Calculated properties

Experiment gives GaAs (F-43m) a volume of 22.59 Å³/atom (diffraction). According to PW91, wurtzite GaAs has a volume per atom of 23.9 Å³ per atom.
According to GGA-PBE, CoAl(10-10) surface [#166] (6.2 Å slab) has an electron work function of 4.06 eV.
At the r2SCAN+D3(BJ) level, In substituting for Sn in HfSnS4 [#164] (on 1 of 4 sublattice sites) shows a substitution energy E_sub of 0.72 eV.
According to GGA-PBEsol, CoSn2 [#140] has a calculated band gap E_g of 0.00 eV.
In experiments on MoN (phase not stated), the work function is 5.33 eV (capacitor top electrode material). At the GGA-PBEsol level, MoN(10-10) surface [#194] (9.8 Å slab) shows an electron work function of 4.86 eV.
According to PBE+D3(BJ), a 2D sheet of In3TeSeS [#8] (layer count 2) has a mean distance to the closest neighbouring atom of 2.644 Å, a z_max − z_min of the atomic positions of 14.44 Å and a mean layer spacing of 8.532 Å.
At the PBE0 level, In3Ga2As5(100) surface [#44] (8.4 Å slab) shows a calculated smallest valence-to-conduction band gap at the same k-point of 2.255 eV.
At the PBE+D3(BJ) level, Nb substituting for Sn in ZrSnTe4 [#164] (on 1 of 4 sublattice sites) shows a density of states N(E) averaged over approximately E_F ± 0.4 eV of 0.484 states/eV per atom.
At the r²SCAN level, Sn substituting for In in InAlO3 [#155] (25% Sn substitution) shows a cell length a of 5.220 Å, a unit cell dimension c of 13.64 Å, a mean dopant-site bond length (CN = 6) of 2.221 Å and a relative change in volume per atom of 1.583 %.
At the r²SCAN level, Fe2CoPt [#71] shows a total magnetic moment per atom of 2.08 μ_B/atom.
At the MACE-MPA-0 (machine-learned potential) level, S substituting for N (site 3 of 4) in Mg2GeSiN4 [Pc] (1 in 16) shows a substitution energy E_sub of 1.87 eV.
In the lab, SrTiO3 (cubic perovskite, Pm-3m) shows an ionisation energy of 7.5 eV ((001) face, photoelectron spectroscopy). According to GGA-PBE, tetragonal SrTiO3(100) surface (5.5 Å slab) has a valence band maximum below the vacuum level of 5.48 eV.